Formula	Symmetry	Case	lab value	Method	Volume [Å^3/atom]
tetragonal lanthanum indium oxide (LaInO)	#129	-	-	r2SCAN	24
BaPtZnGa2	I-4m2	-	-	PET-MAD-S 1.6 (machine-learned potential)	22
hexagonal MgCN$_2$	#194	-	-	N12	11
tetragonal rubidium magnesium thallium fluoride (RbMgTlF$_4$)	#107	-2.4% biaxial strain parallel to (001)	-	PBEsol	16
monoclinic Lu$_2$In$_2$Se$_5$S	#8	-	-	HSE06+D3(BJ)	26
tetragonal Sc$_2$RuAl intermetallic	#123	at a pressure of 1.5 GPa	-	r2SCAN	18
trigonal Ga$_3$AlPAs$_3$	#156	+1% biaxial strain parallel to (0001)	-	r²SCAN+D4	22
Mg7CdO8	Pmmm	-	-	PBEsol	10
rhombohedral gallium sulfide (GaS)	#166	-2% [11$\bar{2}$0] uniaxial strain	unstrained GaS (P63/mmc): volume 21.57 Å³/atom (diffraction)	rev-vdW-DF2	22
tetragonal Nb$_3$Ni$_2$ intermetallic	#139	-	-	HSE06	15
Hf5Ta3V4	I4mm	-	-	PBEsol	18
hexagonal SiGe	#187	+1% biaxial strain parallel to (0001)	-	Tersoff (force field)	22
triclinic InBi$_3$Sb$_4$O$_{12}$	#1	-	-	r2SCAN	17
orthorhombic PdSn intermetallic	#63	-	PdSn (Pnma): volume 18.74 Å³/atom (diffraction)	SevenNet-l3i5 (machine-learned potential)	20
RhPtNiAl3	P3m1	-4.5% biaxial strain in the (0001) plane	-	r2SCAN	13
tetragonal Ti$_2$PdNi$_3$Al$_2$ intermetallic	#115	-	-	r2SCAN	13